Crystal & Symmetry & System & Functional & Remark & Cell volume per atom [A^3/atom] & experimental value \\
\hline
magnesium sulfide MgS & P6$_3$mc & P63mc symmetry prior to optimization & DFT (LDA) & - & 22.4 & MgS (Fm-3m): volume = 17.61 Å³/atom (diffraction) \\
titanium platinum nickel silicide Ti$_2$PtNiSi$_4$ & Pm & (001)-plane biaxial strain: -1.6% & DFT-PBE & - & 14.7 & - \\
In$_2$Al$_2$SbPAs$_2$ & P1 & P1 ordering, 56% unlike pairs & DFT-PBE & - & 27.1 & - \\
NaLiBa6N2 & P-6m2 & - & DFT-PBEsol & - & 40.4 & - \\
magnesium telluride MgTe & F$\bar{4}$3m & - & DFT-r2SCAN & - & 33.7 & MgTe (P63mc): volume = 33.00 Å³/atom (diffraction) \\
lead hafnium titanium oxide Pb$_2$HfTiO$_6$ & P4/mmm & - & DFT-PBEsol & doubtful & 13.1 & - \\
Cd2Al3InSe8 & C2 & - & PET-MAD-S 1.6 (machine-learned potential) & - & 26.7 & - \\
ordered Sn$_{0.5}$Ge$_{0.5}$ & P6$_3$mc & - & GFN1-xTB (tight binding) & - & 28.3 & - \\
wurtzite SiGe & P63mc & +2.4% biaxial strain in the (10-10) plane & DFT-PBE & - & 23.0 & - \\
Bi$_2$Sb$_2$SeTe$_5$ & Cm & - & DFT (LDA) & - & 31.0 & - \\
Pt$_2$Ni$_6$GeSi$_7$ & Pm & - & PET-OMAD-S (machine-learned potential) & - & 12.8 & - \\
ordered GaSe$_{0.25}$S$_{0.75}$ & P3m1 & (0001)-plane biaxial strain: -0.8% & PBE+D3(BJ) & - & 21.9 & - \\